- Mg$_2$Pb$_2$SSe$_3$ (space group P3m1, No. 156): PET-OMAD-S (machine-learned potential) volume per atom 30.4 Å³/atom
- Na$_9$NTe$_3$ (space group Pm-3m, No. 221): r2SCAN meta-GGA volume per atom 25.5 Å³/atom
- brannerite-type zinc metavanadate (space group C2/m, No. 12), uniaxially strained by -1% along [001]: DFT (PBEsol) volume per atom 10.8 Å³/atom; vs measured: unstrained ZnV2O6 (C2): volume = 11.07 Å³/atom (diffraction)
- Ga$_3$B$_2$SbN$_3$As$_3$ (space group P31m, No. 157), under 3 GPa: PET-OMat-S (machine-learned potential) volume per atom 14.8 Å³/atom